{"formula": "YScO3(10-11) surface", "sg": "No. 148", "case": "18.2 Å film", "xc": "AM05", "calculated band-gap energy [eV]": 3.69, "measured": "YScO3 (phase not stated): band gap = 5.8 eV (film, co-sputtered on Ge)"}
{"formula": "MnRhAs(11-20) surface", "sg": "No. 186", "case": "4.0 Å film", "xc": "PBEsol", "surface energy per unit area [J/m^2]": 1.46}
{"formula": "NbIrCu4", "sg": "No. 216", "case": "neutral Ir vacancy, 24-atom cell, from the pure elements", "xc": "HSE06", "remark": "doubtful: it includes the strain energy of another functional's geometry", "defect formation enthalpy ΔHf [eV]": 4.16}
{"formula": "MoPt3Ni3(0001) surface", "sg": "No. 176", "case": "10.7 Å film", "xc": "HSE12s", "density of states within about 0.2 eV of the Fermi energy [states/eV per atom]": 0.637}
{"formula": "AuAgIn(110) surface", "sg": "No. 107", "case": "15.2 Å film", "xc": "HSE06", "density of states within about 0.2 eV of the Fermi energy [states/eV per atom]": 0.254}
{"formula": "CrNi3", "sg": "No. 123", "case": "Pt incorporated on the Ni sublattice (next to 12 Ni), 1 in 27", "xc": "PBEsol", "unit cell dimension a [angstrom]": 2.440, "c [angstrom]": 7.140, "average distance from the impurity site to the 12 nearest atoms [angstrom]": 2.512, "change in average atomic volume [%]": 1.459}
{"formula": "NiNbO4(001) surface", "sg": "No. 12", "case": "18.4 Å film", "xc": "HSE06", "density of states within about 0.2 eV of the Fermi energy [states/eV per atom]": 0.052, "spin polarisation in the vicinity of the Fermi level [%]": 100, "maximum site-projected spin moment [Bohr magnetons]": 1.332}
{"formula": "LaSn2Sb", "sg": "No. 123", "case": "Cd incorporated on the Sb sublattice, 1 in 8", "xc": "r2SCAN", "density of states within about 0.4 eV of the Fermi energy [states/eV per atom]": 0.561}
{"formula": "NbIr4Al5(110) surface", "sg": "No. 123", "case": "4.2 Å film", "xc": "r2SCAN", "nearest-neighbor distance averaged over all atoms [angstrom]": 2.555, "separation of the film's two opposite outermost atomic planes [angstrom]": 2.132, "shortest interatomic distance [angstrom]": 2.500}
{"formula": "MnP-type NiGe", "xc": "r2SCAN", "unit cell dimension a [angstrom]": 5.326, "b [angstrom]": 3.434, "c [angstrom]": 5.807, "crystallographic density Dx [g/cc]": 8.213, "nearest-neighbor distance averaged over all atoms [angstrom]": 2.324, "shortest interatomic distance [angstrom]": 2.324, "measured": "a = 5.4, b = 3.45, c = 5.85 Å (powder, X-ray diffraction, on the paper's own axes)"}
{"formula": "Hf3B2Bi", "sg": "No. 194", "case": "neutral Hf vacancy (6-fold site), 36-atom cell, from the pure elements", "xc": "PBEsol", "defect formation enthalpy ΔHf [eV]": 8.35}
{"formula": "KLiCu2Br4", "sg": "I222", "case": "(001) surface, 12.5 Å film", "xc": "PBEsol", "EA [eV]": 3.15}